formula	symmetry	system	experiment	method	calculated energy gap [eV]
ReCl3	R-3m	-	-	DFT-HSE06	1.52
Ag₈CuMg₁₅Ga₇SnS₃₂	P1	-	-	HSEsol	2.13
ordered W₀.₇₅Mo₀.₂₅S₂	P6̄m2	-	W0.75Mo0.25S2 (alloy, P63/mmc): band gap 2.27 eV (1 layer, 300 K, scanning tunnelling spectroscopy)	DD-r2SCANH with spin-orbit coupling	1.30
lithium vanadyl silicate	P4/nmm	-	-	DFT-HSE06	3.99
BiSb(PO₄)₂	Pm	-	-	r2SCAN+rVV10	4.31
CuCoO₂	P4₂/mmc	-	-	r2SCAN+U	1.17
Tl₂Ce₂O₇	Fd3̄m	-	-	DFT-r2SCAN	1.17
CoScO₃ perovskite	-	-	-	DFT-r2SCAN	1.28
sodalite-type zinc monoxide	-	-	ZnO (P63mc): band gap 3.2 eV (bulk)	an optimally tuned hybrid with spin-orbit coupling	3.63
BiHf₇Si₇BO₃₂	Pmm2	-	-	DFT-HSE06	2.43
bixbyite lanthanum sesquioxide	-	-	La2O3 (C-form, Ia-3): optical gap 5.6 eV (film, onset of strong absorption, UV absorption edge)	DFT-HSE06	4.95
Y2HfS5	C2/m	-	-	DFT-HSE06	2.38
Ta₂SiO₇	C2/c	-	-	DFT-HSE06	5.18
Tl₄Ti₃O₈	P3̄m1	-	-	DFT-HSE06	2.77
InGa2O3N	Ima2	-	-	DFT-HSE06	2.14
MoTeSe	P21/c	-	-	DFT-HSE06	0.00
YInSe₃	Cmc2₁	start: r²SCAN	-	GW (G0W0 from r2SCAN)	2.73
CsAlAs₄	Pnma	-	-	DFT-HSE06	0.82
Cd3BeS8	R3	-	-	G0W0 with spin-orbit coupling	2.73
Y₂Zr₄O₁₁	Cm	-	-	DFT-HSE06	5.62
bismuth oxytelluride	I4/mmm	-	-	DFT-HSE06	0.30
t-elemental selenium	-	-	band gap 1.8 eV (grey (trigonal))	DD-r2SCANH with spin-orbit coupling	1.52
CdSnO3	R3c	-	CdSnO3 (perovskite): band gap 3.0 eV	an optimally tuned hybrid with spin-orbit coupling	2.93
ordered Ga₀.₅Al₀.₅Sb	R3m	-	-	r2SCAN+rVV10	0.70